## Li2SiO3 (Cmc21)
r2SCAN+D4 results
volume: 9.7 Å³/atom
measured: volume 9.83 Å³/atom (298 K, diffraction)

## strontianite (SrCO3) (Pnma)
PBEsol results
isotropic shear modulus: 31.9 GPa
isotropic Young's modulus: 81.9 GPa
isotropic Poisson's ratio: 0.284
elastic constant C11: 74.6 GPa
elastic constant C12: 33.6 GPa
elastic constant C13: 43.6 GPa
measured: shear modulus 32 GPa (strontianite (aragonite type), single crystal, 298 K, aggregate from single-crystal stiffnesses, Brillouin spectroscopy)